HSE06 hybrid DFT run on ZrIr2Zn (P4/mmm), -1.5% biaxial strain in the (110) plane (remark: without LO-TO splitting) finished: highest Γ-point phonon frequency = 235 cm-1
r2SCAN meta-GGA run on CsBrF2 (Pnnm) (remark: without LO-TO splitting) finished: highest Γ-point phonon frequency = 449 cm-1
HSEsol run on ScNbO4 (scandium niobate) (Cmc2_1), +2.4% equibiaxial strain in (001) (remark: without LO-TO splitting) finished: highest Γ-point phonon frequency = 979 cm-1
HSE06 hybrid DFT run on D019 Fe3Ga (P6_3/mmc), uniaxially strained by +1.6% along [0001], zero transverse strain (remark: doubtful; without LO-TO splitting) finished: highest Γ-point phonon frequency = 283 cm-1
PET-OMat-S (machine-learned potential) run on Hf3S (R-3c), lattice parameters set to Ti3S values (remark: without LO-TO splitting) finished: highest Γ-point phonon frequency = 540 cm-1
DFT (PBEsol) run on BiSbTe3 (P21/m) (remark: without LO-TO splitting) finished: highest Γ-point phonon frequency = 164 cm-1; vs expt.: BiSbTe3 (alloy, R-3m): highest zone-centre phonon 155.5 cm⁻¹ (Raman)
r2SCAN+rVV10 run on Pb2MnI6 (P-31m) (remark: doubtful; without LO-TO splitting) finished: highest Γ-point phonon frequency = 139 cm-1
HSE06 hybrid DFT run on Y3AgGa2 (P4/mmm) (remark: without LO-TO splitting) finished: highest Γ-point phonon frequency = 163 cm-1
PBEsol+D3(BJ) run on RbLiH2Cl4 (I422) (remark: without LO-TO splitting) finished: highest Γ-point phonon frequency = 1242 cm-1
PET-OMat-S (machine-learned potential) run on Zn2GeSiN4 (I-4) (remark: without LO-TO splitting) finished: highest Γ-point phonon frequency = 802 cm-1
BLYP run on Rb2MgSiTe4 (I-42m) (remark: without LO-TO splitting) finished: highest Γ-point phonon frequency = 324 cm-1
DFT (PBEsol) run on TiN (Pm-3m) (remark: without LO-TO splitting) finished: highest Γ-point phonon frequency = 521 cm-1
DFT (PBEsol) run on Co2AlGa2 (P-3m1) (remark: without LO-TO splitting) finished: highest Γ-point phonon frequency = 380 cm-1
r2SCAN meta-GGA run on Sc3SiC (Pm-3m) (remark: without LO-TO splitting) finished: highest Γ-point phonon frequency = 559 cm-1
PET-OMat-S (machine-learned potential) run on moncheite (platinum ditelluride), uniaxially strained by +1% along [11-20], zero transverse strain (remark: without LO-TO splitting) finished: highest Γ-point phonon frequency = 169 cm-1
HSE06 hybrid DFT run on Ag8SF6 (R-3) (remark: without LO-TO splitting) finished: highest Γ-point phonon frequency = 323 cm-1
r2SCAN+D3(BJ) run on AuC4N3 (Ima2) (remark: doubtful: it relaxed to a cell whose proportions differ from the given one's by over 8%; without LO-TO splitting) finished: highest Γ-point phonon frequency = 2299 cm-1
PET-OMat-S (machine-learned potential) run on KAgSnCl6 (P312) (remark: without LO-TO splitting) finished: highest Γ-point phonon frequency = 274 cm-1
DFT (PBEsol) run on ZnC4H4Se4 (C2) (remark: without LO-TO splitting) finished: highest Γ-point phonon frequency = 2941 cm-1
GFN1-xTB (tight binding) run on Ga5PAs4 (I-4m2), -0.8% biaxial strain in the (001) plane (remark: without LO-TO splitting) finished: highest Γ-point phonon frequency = 318 cm-1
r2SCAN meta-GGA run on Pd3RuSi8 (Pm-3m) (remark: without LO-TO splitting) finished: highest Γ-point phonon frequency = 384 cm-1
DFT-LDA run on TiTe (titanium monotelluride) (P-6m2) (remark: without LO-TO splitting) finished: highest Γ-point phonon frequency = 260 cm-1
PET-MAD-S 1.6 (machine-learned potential) run on Sn2Ge3S2Se3 (R3m), under an applied pressure of 0.5 GPa (remark: without LO-TO splitting) finished: highest Γ-point phonon frequency = 269 cm-1
DFT (PBEsol) run on CaLaIn4 (Imm2) (remark: without LO-TO splitting) finished: highest Γ-point phonon frequency = 164 cm-1